Calculated properties

Pd2Si5GeP4 in P1, -4.5% uniaxial strain parallel to [010] / HSE06 hybrid DFT / theoretical minimum vertical band gap 1.336 eV / strain energy per atom 21.52 meV atom⁻¹ / uniaxial stress (tension positive) -8.780 GPa
Sr3BaSeTe3 in Amm2, under biaxial strain of -1% in the (010) plane / TPSSh / theoretical minimum vertical band gap 2.290 eV
Mg2HgZn2S5 in I-4m2, on the lattice of Mg2HgZn2Se5 / HSE06 hybrid DFT / theoretical minimum vertical band gap 2.075 eV
21H-SiC in P3m1, under biaxial strain of -2% in the (0001) plane / DFT (PBEsol) / theoretical minimum vertical band gap 2.578 eV [measured: unstrained SiC (cubic, F-43m): smallest direct gap = 6.0 eV (300 K)]
LaKCl4 in P4/mmm / RS-DDH / theoretical minimum vertical band gap 7.190 eV
C18H10Cl2O2S2 in P-1, at p = 3 GPa / r²SCAN+D3(BJ) / theoretical minimum vertical band gap 1.289 eV [measured: C18H10Cl2O2S2 (P-1) at ambient pressure: optical gap = 2.08 eV (295 K, optical spectroscopy)]
RhSeBr in P3m1 / DD-RSH-CAM / theoretical minimum vertical band gap 2.310 eV
Al4NP2As in P3m1 / mBEEF / theoretical minimum vertical band gap 0.370 eV
B4 MgSe, ε = -2.25% along [11-20], all other strain components zero / HSE06 hybrid DFT / theoretical minimum vertical band gap 3.749 eV / orientationally averaged effective hole mass (harmonic average) 0.585 m0 / strain energy per atom 2.851 meV atom⁻¹ / uniaxial stress (tension positive) -1.742 GPa [measured: unstrained MgSe (zinc blende, F-43m): band gap = 4.05 eV (300 K)]
Si3O4 in P2_1/c / rVV10 / theoretical minimum vertical band gap 0.969 eV
NbAlBa2O6 in Fm-3m / DD-r²SCANH / theoretical minimum vertical band gap 5.208 eV
stannite-type SnHgCu2Te4, under biaxial strain of +1.5% in the (100) plane / HSE06 hybrid DFT / theoretical minimum vertical band gap 0.261 eV
InTlCl6 in C2, under biaxial strain of -2.4% in the (001) plane / M05 / theoretical minimum vertical band gap 5.054 eV
Se in C2/c, under biaxial strain of +1% in the (001) plane / LC-ωPBE / theoretical minimum vertical band gap 6.781 eV [measured: unstrained Se (P3221): smallest direct gap = 1.95 eV (at an unstated temperature)]
C5H5ClIN in P2_1/m, -0.75% uniaxial strain parallel to [001] / r²SCAN-L / theoretical minimum vertical band gap 2.132 eV
Li2Ba2SbBi in P-6m2, applied [0001]–[11-20] shear of +3% / DFT-LDA / theoretical minimum vertical band gap 0.808 eV